CdSc2SnO6 (space group No. 146), -1% strain applied along the [0001] axis
functional: r2SCAN
median energy of optical excitations: 8.331 eV
strain energy per atom: 0.774 meV per atom
uniaxial stress (+ tensile, − compressive): -1.748 GPa

wurtzite InSb (space group P63mc)
functional: HSE06
calculated lowest direct bandgap: 0.334 eV
observed: InSb (F-43m): band gap = 0.16 eV

Mg5Ir6Al (space group No. 71)
functional: HISS
V/N: 14.2 Å³ per atom

Sc4PtAu2Ga (space group No. 166)
functional: HSE06
V/N: 19.0 Å³ per atom